Calculated properties

crystal  symmetry  theory  volume [Å³/atom]  experiment
CaLaS₂  P4/mmm  LAK  25.2  -
potassium nitrite  Cm  MACE-MPA-0 (machine-learned potential)  19.6  volume = 18.41 Å³/atom (diffraction)
MgZrRh  P4/nmm  r2SCAN+rVV10  18.0  -
Hf3Bi2  R-3m  r2SCAN+rVV10  24.7  -